Simulation summary

Crystal, Symmetry, System, Functional, Remark, net magnetic moment μ [μ_B/atom], observed
hexagonal CoMnGe, P63/mmc, -, DFT (r2SCAN), -, 1.4, "saturation moment per atom = 0.9267 μB (hexagonal Ni2In-type, literature measurement)"
gamma′-Ni3Al, Pm-3m, +3.6% biaxial strain in the (110) plane, HISS, -, 0.3, "unstrained Ni3Al (L12, Pm-3m): saturation moment per atom = 0.0575 μB"
B2 FeCo, -, -2.4% isotropic strain within the (110) plane, hybrid DFT (HSE06), -, 2.5, unstrained FeCo (Pm-3m): saturation moment per atom = 2.4 μB (nearly complete atomic order)
Ga2NiFe5, I4/mmm, -3% isotropic strain within the (100) plane, optB86b-vdW, -, 1.4, -
FeLiF6, R-3, +5.4% [0001]/[11-20] shear strain, PBEsol0, -, 0.4, -
AcCuF6, C2/m, at 10 GPa, SCAN+rVV10, -, 0.0, -
AgPt2Pd2Eu, Imm2, -, HSEsol, -, 1.1, -
Pb4GaZnCo6, P6/mmm, -, DFT (PBEsol), doubtful, 0.3, -
Pt2Mn, Immm, -, r²SCAN+SOC, not the ground state, 1.4, -
CoSc6O12, R-3, -, optB88-vdW, -, 0.2, -
Mo5FeGe2, P-4m2, -, DFT (r2SCAN), -, 0.3, -
SnNiF6, R-3, -3% uniaxial strain parallel to [0001], LAK, -, 0.2, -
SnCoAg2, P63/mmc, fixed Mg2CoSn cell, BLYP, -, 0.0, -
MnZrSr2O6, Fm-3m, -, AM05+U+SOC, not the ground state, 0.3, -
CoNi, Pm-3m, -, hybrid DFT (HSE06), -, 1.4, "Co0.5Ni0.5 (alloy, Fm-3m): saturation moment per atom = 1.14 μB"
Ca2VO4, Fd-3m, -, r²SCAN+D3(BJ)-ATM, -, 0.1, -
Al4Co5Ge, P4/mmm, "under uniaxial strain of +1% in the [001] direction, other dimensions fixed", DFT (LDA), -, 0.1, -
TiNbO4, I-4m2, +1% uniaxial strain along [001], DFT (PBEsol), -, 0.1, -
Ni2In2Te, P-6m2, -, DFT (LDA), -, 0.0, -
ilmenite-type MnCoO3, -, -, DFT (PBEsol), -, 0.0, "saturation moment per atom = 0.144 μB (ilmenite, extrapolated to 0 K and infinite field)"
CrAuS2, R-3m, -, r²SCAN50, -, 0.0, -
Al2MnTe4, I-42m, -, r²SCAN+rVV10, -, 0.0, -
InNd3N, Pm-3m, -, PBEsol+U+SOC, -, 1.8, -
1T-VS2, -, +2.4% uniaxial strain parallel to [11-20], DFT (LDA), -, 0.0, -
IrFeSrSe6, P312, -, PBEsol+SOC, -, 0.1, -
Co2Ir3, I4/mmm, -, DFT (r2SCAN), -, 0.9, -
MgEu4Ba, P4/mmm, -, DFT (PBEsol), -, 5.1, -
Ta2Fe3Ni, R-3m, -, DFT (PBEsol), -, 0.5, -
Mn2Cd3SeTe4, I-4m2, fixed Cd3Zn2SeTe4 cell, DFT (r2SCAN), -, 1.0, -
VSc3O4Br4, Fmm2, at 3 GPa, DD-RSH-CAM, -, 0.2, -
AlTiO3, R-3, -, r²SCAN+D3(BJ)-ATM, -, 0.2, -
D022 Pd3V, I4/mmm, +2% isotropic strain within the (001) plane, vdW-DF2, -, 0.3, -